Computed values

Calculations on Ga3AlP4 (P3m1) with DFT-PBEsol yield an E_form of -0.44 eV/atom.

Calculations on WFe₃Si₂ (P4/mmm) (under uniaxial strain of +0.75% in the [100] direction) with DFT-PBEsol (remark: without LO-TO splitting) yield a highest phonon wavenumber at q = 0 (without LO–TO splitting) of 452 cm⁻¹.

With TASK, we obtain for YScAg₂S₄ (Cmm2) an electron band mass of 0.87 m_0.

Calculations on marcasite-type FeSe₂ (Pnnm) ((010)-plane biaxial strain: +3%) with DFT-HSE06 yield a theoretical lowest direct bandgap of 2.074 eV.

With HSE06+BSE, we obtain for LuOF (Pnma) an index of refraction n at a wavelength of 589 nm accounting for electron-hole attraction of 1.860.

With DFT-r2SCAN, we obtain for BaNiS₃ (P6₃/mmc) a mass per unit volume of 4.471 g/cm³, an average distance from each atom to its closest neighbor of 2.486 Å, an a-axis length of 6.608 Å, a unit-cell parameter c of 5.739 Å and a mean distance between the sulfur site and the 2 closest atoms of 2.281 Å.

With DFT-r2SCAN, we obtain for CsNa₂BiF₆ (R3) a theoretical VBM–CBM gap of 5.44 eV.

Calculations on VBr2 (P-3m1) with DD-r2SCANH yield a net spin moment of 1.00 μB per atom.

Calculations on ordered Hf₀.₅Zr₀.₅N (P6₃/mmc) with PET-OMat-S (machine-learned potential) yield a bulk modulus of 237 GPa.

With DFT-HSE06, we obtain for Be₂SnSiAs₄ (I4̄) ((110)-plane biaxial strain: -0.8%) a theoretical lowest direct bandgap of 1.559 eV, a strain energy of 1.453 meV per atom and a ⟨σ_∥⟩ (tension positive) of -1.438 GPa.

Calculations on Cs₂AgRhH₆ (P3̄m1) with LAK yield a reciprocal of the direction-averaged inverse hole effective mass of 1.760 m_0.

Calculations on La₃Sb₂S (P3̄m1) with DFT-HSE06 yield a DOS within ~0.2 eV of E_F of 0.307 states/eV per atom.

With DFT-HSE06, we obtain for LuAlCO (P6₃mc) a theoretical lowest direct bandgap of 3.362 eV.

Calculations on CsRb₃AuICl₂ (Pm) with DFT-HSE06 (remark: doubtful) yield an electron band mass of 0.71 m_0.

With DFT-HSE06, we obtain for AgAuInBS₄ (I4̄) (remark: doubtful: the cell and its end members may not have kept one structure) a mixing energy relative to Ag₂InBS₄ and Au₂InBS₄ in the I4̄ structure of -4.043 meV per atom.

With DFT (LDA), we obtain for Ca₂Sb₂O₇ (C2/m) a theoretical lowest direct bandgap of 2.603 eV.

Calculations on Fr2CuAgTiS4 (C222) with DFT-r2SCAN yield a theoretical lowest direct bandgap of 2.250 eV.

Calculations on Mo₂IrRh (P4/mmm) with BLYP (remark: doubtful: it includes the strain energy of another functional's geometry) yield a mixing energy relative to MoIr and MoRh in the P4/mmm structure of -7.755 meV per atom.

Calculations on V₄AuC₂S (P6̄m2) with r2SCAN+D3(BJ) yield a mean atomic volume of 11.6 A^3/atom.

Calculations on LaPd₂Al (P6₃/mmc) with DFT (LDA) yield a DOS within ~0.2 eV of E_F of 0.552 states/eV per atom.

With DFT-r2SCAN, we obtain for NaK2TlBr4 (Cmmm) a K–neighbour distance averaged over the 6 closest atoms of 3.238 Å.

Calculations on Sn2PbSi5 (Cm) with MACE-MPA-0 (machine-learned potential) yield a v_t (polycrystal) of 2.210 km s⁻¹ and a θ_D^el of 249.1 K.

Calculations on V₂ZnCu (P4mm) with DFT-PBEsol yield a DOS within ~0.2 eV of E_F of 0.967 states/eV per atom, a Fermi velocity averaged over the Fermi surface of 3.294 10⁵ m/s, an intraband plasma frequency ω_p (isotropic average) of 5.000 eV, an unscreened plasma energy in the basal plane of 5.701 eV, a Drude plasma energy ħω_p along the c axis of 3.163 eV and a direction-averaged resistivity scaling figure of merit (ρ_0λ) of 7.565 10⁻¹⁶ Ω m².

With DFT (LDA), we obtain for Ge₂Sb₂Se₅ (R3m) (remark: doubtful: it includes the strain energy of another functional's geometry) an E_form of -0.18 eV/atom.

Calculations on ZrSe₃ (P2₁/m) (under uniaxial strain of +2% in the [010] direction) with r2SCAN+D3(BJ) yield a mean atomic volume of 24.2 A^3/atom. As measured, unstrained ZrSe3 (P21/m) has a volume of 23.89 Å³/atom (diffraction).

With DFT-r2SCAN, we obtain for Ga₂SnS (I4̄2d) a theoretical VBM–CBM gap of 0.49 eV.

With SevenNet-0 (machine-learned potential), we obtain for Ni2Cu2Ge (P-3m1) an elastic stiffness coefficient c44 of 30.14 GPa, a Poisson's ratio (Hill) of 0.387, a polycrystalline longitudinal sound velocity of 4.731 km s⁻¹, a v_t (polycrystal) of 2.033 km s⁻¹ and a θ_D^el of 290.8 K.

With PET-OMAD-S (machine-learned potential), we obtain for AuPt (P6̄m2) a softest optical mode frequency at q = 0 (negative if unstable) of 118.4 cm⁻¹.

With DFT-PBEsol, we obtain for NaBaSb (P4/nmm) (remark: without LO-TO splitting) a highest phonon wavenumber at q = 0 (without LO–TO splitting) of 178 cm⁻¹.

Calculations on ScInSe2 (P63/mmc) with MACE-MPA-0 (machine-learned potential) yield an E_form of -1.20 eV/atom.

Calculations on ZrVW (Imma) with DFT-PBEsol yield a DOS within ~0.2 eV of E_F of 1.155 states/eV per atom, an intraband plasma frequency ω_p (isotropic average) of 4.049 eV and a direction-averaged resistivity scaling figure of merit (ρ_0λ) of 10.13 10⁻¹⁶ Ω m².

Calculations on CuIn2PSe2 (I-4m2) with PET-OMat-S (machine-learned potential) yield a softest optical mode frequency at q = 0 (negative if unstable) of 49.81 cm⁻¹, a mean κ_lat (T = 300 K) of 8.617 W/m-K, a phonon thermal conductivity κ_ph in the plane normal to c at room temperature of 9.442 W/m-K and an average lattice thermal conductivity of the isotopically pure crystal at room temperature of 8.669 W/m-K.